Calculated properties

Q: What does r2SCAN meta-GGA give for monoclinic NbAlCaO₅ in Cc?
A: The E_form is -3.21 eV per atom.

Q: What does r2SCANh give for rhombohedral AlGaGe₂Si₄Te₂ in R3m?
A: The E_form is -0.18 eV per atom.

Q: What does optB86b-vdW give for GaSiTe in R-3m?
A: The E_form is -0.18 eV per atom.

Q: What does r2SCAN meta-GGA give for rhombohedral Mn₂NH in R-3m?
A: The E_form is -0.31 eV per atom.

Q: What does r2SCAN+rVV10 give for rhombohedral HgMgO₂ in R-3m?
A: The E_form is -1.75 eV per atom.

Task: estimate the r2SCAN meta-GGA result for tetragonal InNi₂Ti₂ in P4/mbm.
Answer: E_form -0.44 eV per atom

Task: estimate the revTPSS result for rhombohedral Sc₆Se₃S₄ in R3.
Answer: E_form -1.95 eV per atom

Task: estimate the r2SCAN meta-GGA result for rhombohedral TiSrO₃ in R3c.
Answer: E_form -3.45 eV per atom
As measured, TiSrO3 (Pm-3m) has a formation enthalpy of -1671 kJ/mol, or -3.463 eV/atom (298 K, Kubaschewski's thermochemical tables).

Q: What does HSE06 hybrid DFT give for rhombohedral PbIn₃Ni₄TiZr₃Li₃ in R3m?
A: The E_form is -0.42 eV per atom.

Q: What does r2SCAN+rVV10 give for orthorhombic Cd₆Cs₆Te₁₁ in Pmc2₁?
A: The E_form is -0.86 eV per atom.

Task: estimate the r2SCAN meta-GGA result for monoclinic WO₃ in P2₁.
Answer: E_form -2.31 eV per atom
Experiment gives WO3 (yellow, P21/c) a formation enthalpy of -840 kJ/mol (298 K).

Task: estimate the r2SCAN+rVV10 result for monoclinic LiSbO₂ in C2/c.
Answer: E_form -1.77 eV per atom

Q: What does r2SCAN+rVV10 give for In4Te2S in Pnnm?
A: The E_form is -0.42 eV per atom.

Task: estimate the r2SCAN+U result for CuAlO2 in I-4m2.
Answer: E_form -2.23 eV per atom

Q: What does DFT (PBEsol) give for ScFeCo4Al2 in I41/amd?
A: The E_form is -0.41 eV per atom.

Q: What does r2SCAN+D4 give for orthorhombic GaVSi in Cmcm?
A: The E_form is -0.35 eV per atom.